DFT results

Li8Se3S [Pm-3m] was studied in GW (G₀W₀@PBEsol), where its calculated band gap equals 4.4 eV. The (100) surface of ReGe2 [C2/m] (16.0 Å film) was studied in r²SCAN+D3(BJ), where its calculated band gap equals 0.0 eV. A (1 0 0)-oriented surface of RbO [Immm] (10.4 Å thick layer) was studied in PBE, where its calculated band gap equals 0.9 eV. A (0001)-oriented surface of α-quartz SiO2 (5.5 Å thick layer) was studied in HSE06@PBE, where its calculated band gap equals 5.4 eV. Experimentally, bulk SiO2 (P3121) has a band gap of 8.6 eV (XPS valence edge plus core-level electron energy loss onset). Within r²SCAN+D4, the (010) surface of GaAl2Bi3 [Imm2] (20.2 Å film) is found to have a calculated band gap of 0.2 eV. Within HSE06, a film, in (110) orientation, of YScN2 (approx. thickness: 10 Å, orientation: {100} (parent cubic basis), substitution: Ga for outermost Y) is found to have a calculated band gap of 0.9 eV. Within PW91, the (110) surface of WMoGeSi3 [P4mm] (9.2 Å film) is found to have a calculated band gap of 0.0 eV. Within HSE06@PBE, a sheet of Mg3ICl5 [P31m] (1 layer) is found to have a calculated band gap of 6.1 eV.